DFT results

GaB2N3 (space group R32) (keeping the AlB2N3 lattice) was studied in r2SCAN+D3(BJ), where its calculated smallest direct gap equals 0.721 eV. GeSiO4 (space group P21212) was studied in GW (G0W0 from PBE), where its calculated smallest direct gap equals 5.739 eV. Within HSE06@PBE, thallium aluminum telluride (TlAlTe2) (space group I4/mcm) is found to have a calculated smallest direct gap of 1.013 eV. Within PBEsol, NaCl-type rubidium chloride is found to have a calculated smallest direct gap of 4.702 eV. In the lab, it shows a band gap of 8.5 eV (rock salt, mostly low-temperature values). gallium aluminum phosphide (Ga2AlP3) (space group P3m1) was studied in PBE0@PBE, where its calculated smallest direct gap equals 3.289 eV. Within HSEsol, InB2N3 (space group P3m1) is found to have a calculated smallest direct gap of 0.631 eV. indium gallium aluminum arsenide (InGaAl8As10) (space group Cm) ((100) in-plane biaxial strain of +2%, no out-of-plane cell relaxation) was studied in PBE, where its calculated smallest direct gap equals 0.910 eV. Within GW (G0W0 from PBE), hafnium tin oxide (HfSnO4) (space group Cmmm) is found to have a calculated smallest direct gap of 4.178 eV. gold tungsten sulfide (Au2WS4) (space group P-42m) ([110] axis strained uniaxially by -3%) was studied in GW (G0W0 from PBEsol), where its calculated smallest direct gap equals 1.701 eV. InGa3SeS3 (space group P3m1) ([0001] axis strained uniaxially by -3%) was studied in PBE+D3(BJ), where its calculated smallest direct gap equals 0.865 eV. Within revPBE, bismuth(III) oxide (space group R-3c) is found to have a calculated smallest direct gap of 2.712 eV. In experiments on Bi2O3 (β, tetragonal, P-421c), the band gap is 2.58 eV. A sheet of P2Te2S was studied in r²SCAN, where its calculated smallest direct gap equals 0.910 eV. Within PBE, Ruddlesden-Popper Sr2ZrO4 (space group I4/mmm) is found to have a calculated smallest direct gap of 3.372 eV. sodium rubidium hydride (NaRb3H4) (space group Pmmm) was studied in HSE06@PBE, where its calculated smallest direct gap equals 3.339 eV. barium hafnium titanium oxide (Ba3HfTi2O9) (space group P4/mmm) (at 9 GPa) was studied in SCAN, where its calculated smallest direct gap equals 2.368 eV. gallium aluminum antimonide (GaAlSb2) (space group R3m) was studied in r²SCAN, where its calculated smallest direct gap equals 0.634 eV. Within HSE06@PBE, beta-germanium nitride is found to have a calculated smallest direct gap of 3.138 eV. In2PAs (space group P3m1) was studied in HSE03, where its calculated smallest direct gap equals 0.477 eV. cristobalite-type germania (space group P41212) (biaxially strained by -0.8% in the (001) plane) was studied in LDA, where its calculated smallest direct gap equals 3.024 eV. As measured, unstrained GeO2 (rutile, P42/mnm) has a band gap of 4.68 eV (10 K, optical absorption). Within LDA, Si2CGe (space group I-42d) (biaxially strained by +1.5% in the (100) plane) is found to have a calculated smallest direct gap of 0.466 eV. Within GW (G0W0 from PBE), Li4PCl (space group R-3m) (biaxially strained by -4.5% in the (0001) plane) is found to have a calculated smallest direct gap of 1.756 eV. BiSbTe3 (space group R3m) was studied in revPBE+D3(BJ) (remark: doubtful: the gap is so narrow that the bands may be crossed or inverted), where its calculated smallest direct gap equals 0.103 eV. Within HSE06, Mg2SnGeO6 (space group R3) is found to have a calculated smallest direct gap of 4.758 eV. Within HSE06, CaIn2AsP (space group P63mc) is found to have a calculated smallest direct gap of 0.760 eV. α-sodium hydroxide (space group Cmcm) (starting from the P21/m structure) was studied in PBE0, where its calculated smallest direct gap equals 5.256 eV. Within PBE0, rubidium niobium sulfide (RbNbS3) (space group Amm2) is found to have a calculated smallest direct gap of 2.424 eV. Within PBE, scandium gallium aluminum nitride (ScGaAl2N4) (space group P4/mmm) is found to have a calculated smallest direct gap of 0.811 eV. Within PBE, KMgP (space group P4/nmm) (-4.5% biaxial strain in the (110) plane, other dimensions held) is found to have a calculated smallest direct gap of 2.021 eV. Within HSE06@PBE, a 2D form of ZrPtSSe3 is found to have a calculated smallest direct gap of 1.428 eV. Within PW91, GeSn3O8 (space group Pmmm) is found to have a calculated smallest direct gap of 0.284 eV. SnSiSe2F2 (space group Pmn21) (keeping the SnSiS2F2 lattice) was studied in HSE06@PBE, where its calculated smallest direct gap equals 1.674 eV. cadmium zinc oxide (CdZn3O4) (space group Cm) (at 4 GPa) was studied in r²SCAN, where its calculated smallest direct gap equals 0.742 eV. When CdZn3O4 (alloy, P63mc) is measured, the band gap is 2.46 eV (film, near-band-edge luminescence).